Calculated properties

formula & symmetry & system & functional & remark & result & experiment \\
\hline
hexagonal trilithium antimonide & P6$_3$/mmc, No. 194 & neutral $\mathrm{O_{i}}$, Sb-rich case, periodic cell with 24 atoms & MACE-MPA-0 (machine-learned potential) & - & E$_{form}$ -3.03 eV & - \\
Hf$_2$S$_3$Se & P3m1, No. 156 & $\mathrm{Sb_{S}}$ (site 1 of 3), 1/12 substitution & DFT-HSE06 & doubtful & total spin moment m$_s$ of the cell 0.000 μ_B; highest spin moment of any atom 0.000 μ_B & - \\
ZrTi$_3$O$_8$ & C222, No. 21 & - & DFT-PBE & - & energy relative to the composition-weighted average of TiO$_2$ and ZrO$_2$ in their I41/amd forms 18.24 meV atom⁻¹ & - \\
GaAs & - & (110) film, about 8 Å thick, with P for the outermost As & DFT-PBEsol & - & mean distance to the closest neighbouring atom 2.378 Å; height difference Δz between the highest and lowest atoms 6.188 Å; nearest-neighbor distance between a substituted site and the rest of the film 2.359 Å & - \\
EuGe2-type calcium disilicide(11$\bar{2}$0) surface & - & 3.9 Å thick & DFT (LDA) & - & work function 4.29 eV & - \\
rubidium graphite & P6/mmm, No. 191 & - & DFT-PBE & doubtful: it includes the strain energy of another functional's geometry & heat of formation -0.03 eV per atom & RbC8 (Fddd): formation enthalpy = -48.5 kJ/mol (from graphite and excess metal) \\
InGa3S6 & R3 & - & PET-OMat-S (machine-learned potential) & - & heat of formation -0.48 eV per atom & - \\
Sn$_2$GeSe$_6$ & C2/m, No. 12 & - & PBE+D3(BJ) & - & Hill shear modulus 17.70 GPa; Hill-averaged Young's modulus 45.18 GPa; Poisson's ratio (Voigt–Reuss–Hill average) 0.276 & - \\
Rh$_3$Pb$_2$Se$_2$ & R$\bar{3}$m, No. 166 & - & DFT-r2SCAN & - & cell length a 5.778 Å; unit-cell edge length c 14.61 Å & a = 5.721 Å (293 K, X-ray diffraction) \\
KO4Br & I41/a & Ba substituting for K, 1 in 4 & PET-OMat-S (machine-learned potential) & - & substitutional energy -2.57 eV & - \\
Cu2Sb & P4/nmm & (001) surface, 12.3 Å film & DFT (LDA) & - & work function 4.83 eV & - \\
NaFe$_4$Sb$_{12}$ & Im$\bar{3}$, No. 204 & - & DFT-r2SCAN & - & near-Fermi-level density of states (DOS, window half-width ≈ 0.4 eV) 0.384 states/eV per atom; DOS spin polarization near E$_F$ -76.40 %; highest spin moment of any atom 1.118 μ_B & ordered moment = 0.6 μB (filled skutterudite, powder, for Fe, 2 K, neutron diffraction) \\
Zr$_3$TiN$_2$(010) surface & Amm2, No. 38 & 7.7 Å thick & DFT-r2SCAN & - & work function 3.34 eV & - \\
CsLaCdN2 & Cmc21 & (100) surface, 7.4 Å film & DFT-PBE & doubtful: it includes the strain energy of another functional's geometry & γ$_{surf}$ 0.74 J/m² & - \\
Mn$_3$FeRu$_2$As$_3$ & Amm2, No. 38 & - & PBE+rVV10L & - & near-Fermi-level density of states (DOS, window half-width ≈ 0.4 eV) 0.569 states/eV per atom; DOS spin polarization near E$_F$ -33.62 %; highest spin moment of any atom 3.412 μ_B & - \\
Cd$_5$S$_2$Se$_2$Te(100) surface & I$\bar{4}$m2, No. 119 & 8.6 Å thick & DFT-PBEsol & - & γ$_{surf}$ 0.33 J/m² & - \\
Si4C3Ge & Cm & - & DFT-PBE & - & cell length a 12.38 Å; b-axis length 3.223 Å; unit-cell edge length c 5.801 Å; angle between the a and c axes of the conventional cell 117.5 ° & - \\
SrBi$_3$ & - & thin (111)-oriented layer, thickness ≈ 12 Å, Sn substituted for the outermost Bi & DFT-PBEsol & - & work function 3.41 eV & - \\
cubic SbNa$_3$(110) surface & - & 8.0 Å thick & DFT-r2SCAN & - & mean distance to the closest neighbouring atom 3.081 Å; film thickness t from the outermost nuclear positions 5.778 Å; separation of the closest pair of atoms 3.010 Å & - \\
Cd2Zn3S5 & R3m & (11-20) surface, 3.9 Å film & DFT-PBEsol & - & γ$_{surf}$ 0.35 J/m² & - \\
BaCdSbF & P4/nmm & (100) surface, 4.6 Å film & DFT-PBE & - & ionization energy 3.69 eV & - \\
MgCdZn2O4 & Amm2 & - & DFT-PBE & - & bulk modulus 104 GPa & - \\
Sn2AsBr & No. 31 & 2D form, 1L & DFT (LDA) & - & EA 4.83 eV & - \\
Ga$_2$NAs & P3m1, No. 156 & - & vdW-DF2 & - & near-Fermi-level density of states (DOS, window half-width ≈ 0.4 eV) 0.105 states/eV per atom & - \\